{"compound": "Cd5Ge3O8", "space_group": "Cm", "method": "rVV10", "mean distance d_avg of the 4 nearest atoms from the Cd site [Å]": 2.280}
{"compound": "WReSSe3", "space_group": "P3m1", "method": "PBE+D3(BJ)", "average volume per atom [A^3/atom]": 19.1}
{"compound": "CuAu-I ordered Ga0.5In0.5As", "method": "PBE", "average volume per atom [A^3/atom]": 26.6}
{"compound": "TiWRu2", "space_group": "P4/mmm", "method": "LDA", "remark": "doubtful: it includes the strain energy of another functional's geometry", "ΔHf [eV atom⁻¹]": -0.27}
{"compound": "BePbAs2", "space_group": "R3m", "method": "PBE", "density [g cm⁻³]": 6.287, "⟨dNN⟩ [Å]": 2.427, "a [Å]": 4.059, "cell length c [Å]": 20.32, "mean distance d_avg of the 4 nearest atoms from the Pb site [Å]": 2.725}
{"compound": "Na2ClI", "space_group": "R-3m", "method": "HSE06@PBE", "calculated band gap [eV]": 4.21}
{"compound": "tungsten disulfide", "system": "2D sheet, biaxial strain ε∥ = +2.4%", "method": "PBEsol", "⟨dNN⟩ [Å]": 2.415, "height difference Δz between the highest and lowest atoms [Å]": 3.084, "shortest W–X distance (X in the first shell) [Å]": 2.415, "longest W–neighbour distance in the first coordination sphere [Å]": 2.415}
{"compound": "MnTi2O5", "space_group": "Cmcm", "method": "PBE+U", "largest local spin magnetic moment μ_spin [Bohr magnetons]": 4.570}
{"compound": "MoIrSi", "space_group": "F-43m", "method": "r2SCAN", "frequency of the lowest Γ-point optical mode (negative values denote imaginary frequencies) [cm-1]": 246.1}
{"compound": "germanium carbide", "space_group": "P-6m2", "method": "PBEsol+D3(BJ)", "density of states within about 0.2 eV of the Fermi energy [states/eV per atom]": 0.369, "mean carrier speed at the Fermi energy [10⁵ m/s]": 10.12, "energy relative to the P63/mmc phase [meV atom⁻¹]": 491.1}
{"compound": "Hf3Si3N8", "space_group": "Pm", "method": "LDA", "calculated band gap [eV]": 1.97}
{"compound": "Pt3In3Ga2", "space_group": "Pmm2", "method": "PET-OMat-S (machine-learned potential)", "average volume per atom [A^3/atom]": 20.5}
{"compound": "TiCoCuNi", "space_group": "P4mm", "method": "PBEsol", "average volume per atom [A^3/atom]": 11.8}
{"compound": "Sn3MgO4", "system": "sheet", "method": "RPBE+D3(BJ)", "remark": "doubtful", "electron affinity χ [eV]": 1.80}
{"compound": "wurtzite InAs", "space_group": "P63mc", "method": "r2SCANh", "calculated band gap [eV]": 0.37, "measured": "InAs (wurtzite, P63mc): band gap 0.48 eV (nanostructure, 10 K, polarized photocurrent spectroscopy)"}
{"compound": "CaZnO2", "space_group": "P-6m2", "method": "PBE", "remark": "without LO-TO splitting", "highest-frequency Γ mode without LO–TO splitting [cm-1]": 500}
{"compound": "ordered Hg0.5Zn0.5Se", "space_group": "P-3m1", "method": "rev-vdW-DF2", "remark": "doubtful: the gap is so narrow that the bands may be inverted", "effective mass of electrons [m_e]": 0.06}
{"compound": "PtNiAl2", "space_group": "P2_1", "system": "(010) plane strained biaxially by +0.8%", "method": "PBE", "average volume per atom [A^3/atom]": 13.9}
{"compound": "zinc metastannate", "space_group": "R32", "system": "input symmetry: R32, No. 155", "method": "revPBE", "remark": "doubtful: it includes the strain energy of another functional's geometry", "ΔHf [eV atom⁻¹]": -1.33}
{"compound": "TiNb2TaC4", "space_group": "P2/m", "method": "PET-OMat-S (machine-learned potential)", "frequency of the lowest Γ-point optical mode (negative values denote imaginary frequencies) [cm-1]": 114.3}
{"compound": "W2SnMoSe4Te4", "space_group": "Cm", "system": "(100) plane strained biaxially by +2%", "method": "rev-vdW-DF2", "longest Mo–neighbour distance in the first coordination sphere [Å]": 3.064, "perpendicular strain ε⊥ along the (100) normal [%]": -1.337}
{"compound": "Na2SrGeS4", "space_group": "I-42m", "system": "-3% axial strain in the [001] direction", "method": "r2SCAN", "mean transverse normal strain [%]": 0.782}
{"compound": "ordered Ge0.375Si0.625", "space_group": "Amm2", "method": "Tersoff (force field)", "remark": "without LO-TO splitting", "highest-frequency Γ mode without LO–TO splitting [cm-1]": 507}
{"compound": "ZrSi4C5", "space_group": "I-4", "method": "PBEsol", "static k value": 15.3}